Simulation summary

Calculations on Sc6ReN8 (Fm-3m) with DFT (r2SCAN) yield a density of 5.37 g/cm³, an energy above competing phases of 82 meV/atom, a cohesive energy of 6.32 eV/atom and a states at Fermi level of 0.24 per eV per atom.
With DFT (r2SCAN), we obtain for RbW2O6 (Cmmm) a volume of 14.7 Å³ per atom.
Calculations on PdH2TeO6 (P1) with r2SCAN+rVV10 yield a magnetic moment of 0.00 μB per atom.
Calculations on the (001) surface plane of V2GeSiAs2 (P-4m2) (slab: large) with RPBE yield an adsorption energy of H by RPBE of 0.08 eV, an adsorption energy of OH by RPBE of 0.46 eV and an adsorption energy of H less that of OH by RPBE of -0.39 eV.
Calculations on Zr3Ta2Ga3C (Cmcm) with DFT (r2SCAN) yield a density of 9.36 g/cm³, an energy above competing phases of 142 meV/atom, a cohesive energy of 6.03 eV/atom and a states at Fermi level of 0.43 per eV per atom.
Calculations on Li2Pt2Ti2O9 (P-3c1) with DFT (r2SCAN) yield a formation energy of -2.04 eV per atom.
With DFT (r2SCAN), we obtain for WB6O12 (R-3) a formation energy of -2.44 eV per atom.
With DFT (r2SCAN), we obtain for ThTe2 (Pnma) a magnetic moment of 0.00 μB per atom.
With DFT (r2SCAN), we obtain for the (010) surface of Ca3La2Te2O12 (P21/c) a surface energy of 1.09 J/m².
Calculations on Mg2GeSeBrCl3 (P-3m1) with DFT (r2SCAN) yield a formation energy of -1.57 eV per atom.
Calculations on KNaLa2Ag(BO3)3 (Ima2) with DFT (r2SCAN) yield an overpotential of oxygen evolution of 0.91 V, a free energy of the step from OH to O of 2.14 eV, a free energy of adsorbed OH of 1.56 eV and a distance from 1.6 eV of the free energy of the step from OH to O of 0.54 eV.
Calculations on the (0001) surface plane of LuAgS2 (R-3m) with DFT (r2SCAN) yield an ionization energy of 4.80 eV.
Calculations on FeCo2Ge4 (C2/m) with DFT (r2SCAN) yield a largest atomic moment of 0.71 μB, a magnetisation of 0.00 T and a lead of parallel spins over the best other order of -18 meV per magnetic atom.
Calculations on a nickel-for-copper substitution in CuMgPS4 (I-4) with r2SCAN, against HSE06's band edges yield a defect's donor level, below the conduction-band bottom of 2.36 eV, a defect's acceptor level, above the valence-band top of 2.24 eV, a defect's deepest level, from the nearer band edge of 1.03 eV, a peak energy of the acceptor's emission of 1.95 eV and a defect's classical barrier to capture of 3.21 eV.
Calculations on the (111) surface of Ta6NbVP8 (Cmm2) with DFT (r2SCAN) yield a surface energy of 2.28 J/m².
Calculations on MgCdBe2S4 (P222_1) with DFT (r2SCAN) yield a bulk modulus of 76 GPa.
Calculations on KSc5Ir4Ag2 (P4/mmm) with DFT (r2SCAN) yield a density of 9.20 g/cm³, a cohesive energy of 5.36 eV/atom and a states at Fermi level of 0.292 per eV per atom.
With DFT (r2SCAN), we obtain for the (011) surface plane of La2AcNi6B6C3 (Fmmm) (nonmagnetic calculation) a surface energy of 1.20 J/m².
As measured, TiNi3 (P63/mmc) has a volume of 11.67 Å³/atom (diffraction). With DFT (r2SCAN), we obtain for gamma′-TiNi3 a volume of 11.4 Å³ per atom.
With the study of a defect (r2SCAN, against HSE06's band edges), we obtain for interstitial hydrogen in Be7C2N2 (Fd-3m) a defect's formation energy in mid-gap, under the growth that favours it of 2.25 eV.
Calculations on Cu3MoAsSe3 (Cm) with hybrid DFT (HSE06) yield a computed band gap of 1.21 eV.
Calculations on TlBaSn2N2 (P-3m1) with r2SCAN+rVV10 yield a density of 7.95 g/cm³, an energy above competing phases of 216 meV/atom, a cohesive energy of 3.68 eV/atom and a states at Fermi level of 0.27 per eV per atom.
With DFT (r2SCAN), we obtain for RbCrO2 (R-3m) a formation energy of -2.02 eV per atom.
With r2SCAN+rVV10, we obtain for KSc4O2N3 (R-3m) a bulk modulus of 161 GPa.